First-principles data

B-tantala, neutral point defect H<sub>i</sub>, 28-atom supercell by SCAN → calculated widest gap near the Fermi level 3.352 eV, calculated gap between filled and empty levels 0.114 eV [experiment: undoped Ta2O5 (phase not stated): band gap 4.2 eV (300 K)]
MgCdS<sub>2</sub> [P-4m2], neutral point defect v<sub>S</sub>, 32-atom supercell by evGW0@r2SCAN → calculated widest gap near the Fermi level 3.628 eV, calculated gap between filled and empty levels 3.628 eV
SrRu<sub>2</sub>O<sub>6</sub> [P-31m], point defect Al<sub>O</sub>, 5.56% Al substitution by HSE06 → calculated widest gap near the Fermi level 0.266 eV, calculated gap between filled and empty levels 0.000 eV [experiment: undoped SrRu2O6 (P-31m): band gap 0.4 eV (single crystal, 10 K, Ru L3 RIXS)]
β-Al2TiO5 [Cmcm] by DD-RSH-CAM → calculated widest gap near the Fermi level 6.517 eV, calculated gap between filled and empty levels 6.517 eV
Cd<sub>3</sub>HgSe<sub>2</sub>Te<sub>2</sub> [Amm2], neutral point defect Se<sub>Hg</sub>, 32-atom supercell by PBEsol → calculated widest gap near the Fermi level 0.347 eV, calculated gap between filled and empty levels 0.347 eV
CsC<sub>2</sub>N<sub>5</sub> [C2/c] by ωB97X → calculated widest gap near the Fermi level 10.62 eV, calculated gap between filled and empty levels 10.62 eV
chalcopyrite cadmium silicon arsenide by LDA → calculated widest gap near the Fermi level 0.454 eV, calculated gap between filled and empty levels 0.454 eV [experiment: band gap 1.6 eV]
Bi<sub>2</sub>GeO<sub>5</sub> [Cm] by r2SCAN → calculated widest gap near the Fermi level 2.393 eV, calculated gap between filled and empty levels 2.393 eV [experiment: Bi2GeO5 (orthorhombic, Cmc21): optical gap 3.35 eV (powder, nanostructure, from absorption edge near 370 nm, nanosheet microflowers, UV-vis diffuse reflectance)]